monoclinic Ni$_{3}$Al$_{5}$ (No. 12); PET-OMat-S (machine-learned potential); cell volume per atom 13.3 Å³/atom
monoclinic ordered HfPtS$_{1.5}$Se$_{2.5}$ (No. 6); rev-vdW-DF2; cell volume per atom 22.1 Å³/atom
triclinic C$_{10}$H$_{5}$ClO$_{3}$ (No. 2), at 4 GPa; r²SCAN+D3(BJ)-ATM; cell volume per atom 9.1 Å³/atom; vs observed: C10H5ClO3 (P-1) at ambient pressure: volume 11.05 Å³/atom (100 K, diffraction)
BaPbAl4S8 (P422), -1.5% biaxial strain in the (100) plane; GGA-PBEsol; cell volume per atom 23.2 Å³/atom